[DFT-PBE] CsSrF3 [Pm-3m]: atomic volume = 22.3 Å^3/atom
[DFT (LDA)] platinum diantimonide [No. 164]: near-Fermi-level density of states (DOS, window half-width ≈ 0.4 eV) = 0.483 states/eV per atom
[DFT-r2SCAN] Sb2SeTe2, sheet, +1.5% biaxial strain in its plane (remark: doubtful): E_vac − E_CBM = 4.80 eV
[PBE+D3(BJ)] SnHgSeTe [Pmm2], +1.5% uniaxial strain along [010]: near-Fermi-level density of states (DOS, window half-width ≈ 0.2 eV) = 0.242 states/eV per atom, average v_F = 7.094 10⁵ m/s, strain energy = 1.457 meV/atom, uniaxial normal stress (compression negative) = 1.172 GPa
[DFT-r2SCAN] GeSn2N4 [No. 11], ε_[001] = +1.5%, uniaxial: strain energy = 1.326 meV/atom, uniaxial normal stress (compression negative) = 1.958 GPa
[DFT-PBEsol] Zr3HfO8 [No. 115], under biaxial strain of +1% in the (001) plane: strain perpendicular to the (001) plane = -0.397 %
[DFT-PBE] Lu2CoGe2 [C2/m]: calculated band gap on the k-point mesh, which may exceed the true gap (0 if below 0.1 eV) = 0.00 eV
[DFT-PBEsol] NaBiS2 [R-3m]: calculated E_g^dir = 1.518 eV; vs expt.: NaBiS2 (alloy, Fm-3m): band gap 1.4 eV (nanostructure, optical absorption)
[PET-MAD-S 1.6 (machine-learned potential)] IrPtSi2 [No. 11], under biaxial strain of -1.5% in the (100) plane: strain energy = 7.130 meV/atom, average in-plane normal stress (+ tensile, − compressive) = -5.232 GPa
[DFT-PBE] CeTi2Ga2Sb [No. 99], under 0.5 GPa: electron spin polarization in an energy window around E_F = 44.98 %, largest on-site spin moment = 0.720 μ_B
[DFT-PBE] LuCu6Al6 [No. 71], under biaxial strain of -0.8% in the (001) plane: atomic volume = 14.4 Å^3/atom
[DFT-PBEsol] TaWSi4 [No. 65]: a-axis length = 4.567 angstrom, cell parameter along the b axis = 7.966 angstrom, c-axis length = 4.568 angstrom, mass density = 9.533 g/cm³, ⟨d_NN⟩ = 2.641 angstrom, minimum first-shell coordination distance d_min of Si = 2.640 angstrom
[revPBE+D3(BJ)] GeSiO4 [No. 65], under uniaxial strain of +1.6% in the [100] direction, other dimensions fixed: harmonic average of the effective mass of holes over crystal directions = 1.333 m_0, strain energy = 3.576 meV/atom, uniaxial normal stress (compression negative) = 8.283 GPa
[DFT-PBEsol] InAl2P3 [No. 156], under biaxial strain of -3.6% in the (0001) plane: harmonic average of the effective mass of holes over crystal directions = 0.310 m_0, strain energy = 31.39 meV/atom, average in-plane normal stress (+ tensile, − compressive) = -6.605 GPa
[MACE-MPA-0 (machine-learned potential)] wurtzite carborundum, +2% equibiaxial strain in (11-20), other strain components zero: lowest ω_opt(Γ) (< 0 if imaginary) = 260.2 cm^-1
[GFN1-xTB (tight binding)] Si6CGe5 [P3m1], at 4 GPa: atomic volume = 20.2 Å^3/atom
[MACE-MPA-0 (machine-learned potential)] Lu2RhCoC2 [No. 47]: bulk modulus B_0 = 142 GPa
[r²SCAN+rVV10] K2AgVS4 [No. 70]: harmonic average of the effective mass of holes over crystal directions = 1.225 m_0
[DFT (LDA)] FeTeS [No. 14] (remark: doubtful): near-Fermi-level density of states (DOS, window half-width ≈ 0.4 eV) = 0.553 states/eV per atom
[DFT-PBEsol] In5AlN6 [P-4m2], +2.25% biaxial strain in the (001) plane, other dimensions held: strain energy = 12.76 meV/atom, average in-plane normal stress (+ tensile, − compressive) = 6.434 GPa
[DFT-r2SCAN] In6Ga2Te7S [No. 38], under 1 GPa: atomic volume = 30.1 Å^3/atom
[GW (G0W0 from PBEsol)] Ga2AlN3 [No. 156], ε_[11-20] = +1.5%, uniaxial: calculated E_g^dir = 3.724 eV; vs expt.: Ga2AlN3 (alloy, P63mc): band gap 4.09 eV (film, photoluminescence peak)
[DFT-PBEsol] CoSn [No. 221]: atomic volume = 14.9 Å^3/atom
[DFT-PBE] In6GaPAs6 [No. 44]: atomic volume = 28.3 Å^3/atom
[HSE06@PBE] SnHfO3 [Pm-3m]: calculated E_g^dir = 2.759 eV
[DFT-PBEsol] Pd2AuHg [Fm-3m]: calculated band-gap energy = 0.00 eV
[DFT-r2SCAN] Al4AsSb3 [No. 160], under biaxial strain of +3% in the (0001) plane: atomic volume = 29.0 Å^3/atom
[MACE-MPA-0 (machine-learned potential)] Cs2AuGaI6 [No. 123]: elastic modulus C44 = 7.39 GPa, Hill-averaged Poisson ratio = 0.302, aggregate compressional wave velocity V_P = 2.322 km/s, polycrystalline transverse sound velocity = 1.237 km/s, Debye temperature from elastic wave velocities = 118.8 K
[DFT-PBE] Ge2ZrTiO6 [No. 38] (remark: without LO-TO splitting): highest Γ-point phonon frequency = 712 cm^-1
[DFT-r2SCAN] Sc2TaBiO8 [I-4]: atomic volume = 11.4 Å^3/atom
[DFT-PBEsol] TiTaSe2Te2 [No. 6]: near-Fermi-level density of states (DOS, window half-width ≈ 0.2 eV) = 0.543 states/eV per atom
[DFT-r2SCAN] Ba3BPO7 [No. 186]: calculated band-gap energy = 3.87 eV